Formula; Symmetry; System; Theory; Remark; Result; experiment
GaGe5; P-3m1; -; vdW-DF3-opt2; -; formation energy from the elements 0.25 eV/atom; -
Mg₃AgZn₂; P4/mmm, #123; -; PET-MAD-S 1.6 (machine-learned potential); -; formation energy from the elements -0.14 eV/atom; -
Pt₂AgAu₅; I4/mmm, #139; -; hybrid DFT (HSE06); -; "mean density of states in a window of roughly ±0.4 eV centred on EF 0.286 states/eV per atom; maximum zone-centre vibrational frequency of the computational cell 168.7 cm-1; ΔE_mix vs. Pm3̄m PtAg₃ and Pm3̄m PtAu₃ -18.26 meV per atom"; -
CaAgZnSi2; I-4m2; -; DFT (r2SCAN); -; cell volume per atom 18.4 Å³ per atom; -
MgZrZnSn; Pmmm, #47; -; HSEsol; -; calculated band-gap energy 0.00 eV; -
In₃AlP₃As; Amm2, #38; -; PET-MAD-S 1.6 (machine-learned potential); -; cell volume per atom 25.0 Å³ per atom; -
NOClF4; I4cm; at 4.5 GPa; rVV10; -; cell volume per atom 12.5 Å³ per atom; -
LuNi2Si2; I4/mmm; +1% uniaxial strain along [100]; DFT (r2SCAN); -; cell volume per atom 14.3 Å³ per atom; -
zeta′-Au₅Sn; -; under 10 GPa; r2SCAN+rVV10; -; mean density of states in a window of roughly ±0.2 eV centred on EF 0.242 states/eV per atom; -
Ba₂MgInAu₄Zn₄; C2/m, #12; -; DFT (PBEsol); -; cell volume per atom 22.1 Å³ per atom; -
RbYSe₂; R3̄m, #166; -; hybrid DFT (HSE06); -; calculated direct band gap 3.658 eV; -
Rb₂AuI; Cmcm, #63; -; WC; without LO-TO splitting; highest phonon wavenumber at q = 0 (without LO–TO splitting) 104 cm-1; -
Mg₂Cu₃Si; R3̄m, #166; -; MACE-MPA-0 (machine-learned potential); -; lowest zone-center optical phonon frequency (negative if imaginary) 96.23 cm-1; -
Ta₂WSnS₈; P3m1, #156; in the unit cell of Ta₂WSnSe₈; vdW-DF3-opt2; -; mean density of states in a window of roughly ±0.4 eV centred on EF 0.398 states/eV per atom; -
InCdBiCl₆; P312, #149; -; DFT (r2SCAN); -; cell volume per atom 32.0 Å³ per atom; -
CsKTiF₆; P312, #149; -; MS-PBEl; -; formation energy from the elements -3.20 eV/atom; -
RuPdInGa; Pmmm, #47; -; DFT (r2SCAN); -; "mean density of states in a window of roughly ±0.2 eV centred on EF 0.364 states/eV per atom; ⟨vF⟩ 5.589 10⁵ m/s; Drude ħω_p (rms average over x, y and z) 4.910 eV; direction-averaged resistivity scaling figure of merit (ρ0λ) 14.42 10⁻¹⁶ Ω m²"; -
CuCoS2; P21/m; -; hybrid DFT (HSE06); doubtful; formation energy from the elements -0.48 eV/atom; -
Sc₆Lu₂InS₃; C2/m, #12; -; hybrid DFT (HSE06); -; cell volume per atom 22.2 Å³ per atom; -
AlB₃N₄; P4̄3m, #215; under 4 GPa; DD-RSH-CAM; -; calculated band-gap energy 5.84 eV; -
Mo2TiS3Se3; R3; on the lattice of Zr2TiS3Se3; MS-B86bl; -; largest local spin magnetic moment μ_spin 1.744 μB; -
InGaN₂; P3m1, #156; -; hybrid DFT (HSE06); -; calculated band-gap energy 1.47 eV; In0.5Ga0.5N (alloy, wurtzite, P63mc): band gap 1.75 eV (film, 295 K, optical absorption)
In2AlP2As; Cm; -; hybrid DFT (HSE06); -; calculated band-gap energy 1.62 eV; -
TiRu3C; Pm-3m; -; DFT (PBEsol); -; formation energy from the elements -0.26 eV/atom; -
ScAuO₂; R3̄m, #166; -; PET-OMat-S (machine-learned potential); -; "shear modulus (VRH average) 35.95 GPa; VRH-averaged elastic modulus E 98.54 GPa; elastic tensor component C11 181.3 GPa; elastic tensor component C12 58.38 GPa; elastic tensor component C13 101.2 GPa; elastic tensor component C33 330.6 GPa"; -
Be₂Cd₄SeTe₅; P3m1, #156; -; DFT (PBEsol); -; cell volume per atom 29.0 Å³ per atom; -
B₂Al₂NAs₃; C2, #5; -; PET-OMat-S (machine-learned potential); -; cell volume per atom 15.1 Å³ per atom; -
K₂HfNbO₆; Fm3̄m, #225; -; HSE12s; -; calculated band-gap energy 0.00 eV; -
Ag4SnSb; P4/mmm; +0.5% biaxial strain in the (110) plane; hybrid DFT (HSE06); doubtful: the k-mesh, or the interpolation on it, may be too coarse; cell volume per atom 20.5 Å³ per atom; -
InS; Fmm2, #42; -; rVV10; -; formation energy from the elements -0.61 eV/atom; InS (Pnnm): formation enthalpy -138.1 kJ/mol, or -0.7157 eV/atom (298.15 K)
MoCuNi₂; I4/mmm, #139; -; WC; -; cell volume per atom 11.8 Å³ per atom; -
MgPb₂Se₃; P3̄m1, #164; -; SevenNet-l3i5 (machine-learned potential); -; lowest zone-center optical phonon frequency (negative if imaginary) 39.51 cm-1; -